DFT results

Formula & Symmetry & System & Theory & Remark & Result & measured \\
\hline
rocksalt chromium mononitride & - & - & DFT (PBE) & not the ground state; doubtful & V/N 9 Å³ per atom & volume 8.92 Å³/atom (diffraction) \\
Cr2SiO4 & Fddd & +3% uniaxial strain along [001] & DFT-LDA & - & total magnetic moment per atom 0.0 μ_B/atom & - \\
Cd2SSe & Pmc21 & - & MACE-MPA-0 (machine-learned potential) & - & V/N 28 Å³ per atom & - \\
TiGeO$_4$ & Pmmm, orthorhombic & [100] axis strained uniaxially by -1% & DFT (PBE) & - & hole effective mass (harmonic mean over directions) 1.847 m0; E$_{strain}$ 1.294 meV atom⁻¹; uniaxial tensile stress (negative in compression) -3.914 GPa & - \\
B2 rubidium fluoride & - & - & DFT (PBE) & - & K$_0$ 29 GPa & RbF (rocksalt, Fm-3m): bulk modulus 26.2 GPa (293 K) \\
ordered AuBr$_{0.5}$I$_{0.5}$ & R3m, rhombohedral & - & PET-OMat-S (machine-learned potential) & - & V/N 33 Å³ per atom & - \\
ordered Ga$_{0.5}$Al$_{1.5}$S$_3$ & R3, rhombohedral & (0001) plane strained biaxially by +1.6% & PET-OMat-S (machine-learned potential) & - & V/N 18 Å³ per atom & - \\
VPtS$_2$Se$_2$ & - & isolated sheet & DFT (PBEsol) & - & calculated energy band gap 0.0 eV & - \\